Simulation summary

DFT-r2SCAN gives WB2 [R-3m] a unit cell dimension a of 3.011 Å, a lattice parameter c of 20.97 Å, a density ρ of 12.43 g cm⁻³, a mean nearest-neighbor separation of 1.935 Å and a mean nearest-neighbour (NN) distance of tungsten for a coordination number of 10 of 2.343 Å. In experiments on WB2 (hexagonal), the density is 12.75 g/cm³.
DFT-r2SCAN predicts that BaGa3Al [I4mm] has a unit cell dimension a of 4.584 Å, a lattice parameter c of 10.79 Å, a density ρ of 5.471 g cm⁻³, a mean nearest-neighbor separation of 2.816 Å and a mean nearest-neighbour (NN) distance of barium for a coordination number of 16 of 3.519 Å.
DFT-r2SCAN gives TiCo2CuAl2 [Amm2] a unit cell dimension a of 2.881 Å, a b lattice parameter of 4.102 Å, a lattice parameter c of 12.49 Å, a density ρ of 6.373 g cm⁻³, a mean nearest-neighbor separation of 2.476 Å and a mean nearest-neighbour (NN) distance of aluminum for a coordination number of 14 of 2.687 Å.
DFT-PBEsol gives YOs2 [Fd-3m] a unit cell dimension a of 7.500 Å, a density ρ of 14.78 g cm⁻³, a mean nearest-neighbor separation of 2.804 Å and a mean nearest-neighbour (NN) distance of yttrium for a coordination number of 16 of 3.144 Å.
DFT-r2SCAN predicts that Pd2AgZn [P4/mmm] has a unit cell dimension a of 2.951 Å, a lattice parameter c of 6.882 Å, a density ρ of 10.69 g cm⁻³, a mean nearest-neighbor separation of 2.648 Å and a mean nearest-neighbour (NN) distance of zinc for a coordination number of 8 of 2.588 Å.
rev-vdW-DF2 gives a sheet of NpO2F2 (two layers, parallel, O over F) a unit cell dimension a of 4.189 Å, a mean nearest-neighbor separation of 2.033 Å, a vertical distance between the top and bottom atoms of 8.774 Å and a center-to-center interlayer distance of 5.218 Å.
DFT-r2SCAN gives HfSn2 [Cmcm] a unit cell dimension a of 4.128 Å, a b lattice parameter of 15.68 Å, a lattice parameter c of 4.202 Å, a density ρ of 10.16 g cm⁻³, a mean nearest-neighbor separation of 2.969 Å and a mean nearest-neighbour (NN) distance of tin for a coordination number of 12 of 3.219 Å.
DFT-r2SCAN gives Ta3Ru [Cmcm] a unit cell dimension a of 6.474 Å, a b lattice parameter of 9.065 Å, a lattice parameter c of 4.554 Å, a density ρ of 16.00 g cm⁻³, a mean nearest-neighbor separation of 2.774 Å and a mean nearest-neighbour (NN) distance of ruthenium for a coordination number of 8 of 2.782 Å.
DFT-PBEsol gives MnCoSi [Pnma] a unit cell dimension a of 5.612 Å, a b lattice parameter of 3.599 Å, a lattice parameter c of 6.778 Å, a density ρ of 6.888 g cm⁻³, a mean nearest-neighbor separation of 2.308 Å and a mean nearest-neighbour (NN) distance of cobalt for a coordination number of 4 of 2.237 Å. In the lab, it shows a = 5.835 Å (powder, Guinier X-ray diffraction, on the paper's own axes).
DFT-r2SCAN predicts that TiIr5 [Cmmm] has a unit cell dimension a of 3.847 Å, a b lattice parameter of 11.63 Å, a lattice parameter c of 3.852 Å, a density ρ of 19.45 g cm⁻³, a mean nearest-neighbor separation of 2.711 Å and a mean nearest-neighbour (NN) distance of titanium for a coordination number of 12 of 2.724 Å.
DFT-PBEsol gives Co2AgAl [P4/mmm] a unit cell dimension a of 3.713 Å, a lattice parameter c of 3.637 Å, a density ρ of 8.368 g cm⁻³, a mean nearest-neighbor separation of 2.599 Å and a mean nearest-neighbour (NN) distance of aluminum for a coordination number of 12 of 2.608 Å.
DFT-PBEsol gives A15 V3Al a unit cell dimension a of 4.764 Å, a density ρ of 5.524 g cm⁻³, a mean nearest-neighbor separation of 2.452 Å and a mean nearest-neighbour (NN) distance of aluminum for a coordination number of 12 of 2.663 Å. Experimentally, it has a = 4.829 Å (A15).
r2SCAN+D3(BJ) gives a freestanding sheet of SnAsSe3 (double layer, interlayer rotation 180°, Se–Se eclipsed across the interface) a unit cell dimension a of 3.838 Å, a mean nearest-neighbor separation of 2.699 Å, a vertical distance between the top and bottom atoms of 16.82 Å and a center-to-center interlayer distance of 10.20 Å.
DFT-r2SCAN predicts that Ca2Ni3CuSi2 [P3m1] has a unit cell dimension a of 3.981 Å, a lattice parameter c of 9.896 Å, a density ρ of 4.595 g cm⁻³, a mean nearest-neighbor separation of 2.450 Å and a mean nearest-neighbour (NN) distance of silicon for a coordination number of 6 of 2.335 Å.
DFT-r2SCAN predicts that PbHfO3 [Amm2] has a unit cell dimension a of 4.109 Å, a b lattice parameter of 5.827 Å, a lattice parameter c of 5.923 Å, a density ρ of 10.16 g cm⁻³, a mean nearest-neighbor separation of 2.101 Å and a mean nearest-neighbour (NN) distance of hafnium for a coordination number of 6 of 2.080 Å.
DFT-r2SCAN gives Sb [I41/amd] (remark: doubtful: the k-mesh, or the interpolation on it, may be too coarse) a unit cell dimension a of 6.020 Å and a lattice parameter c of 3.217 Å.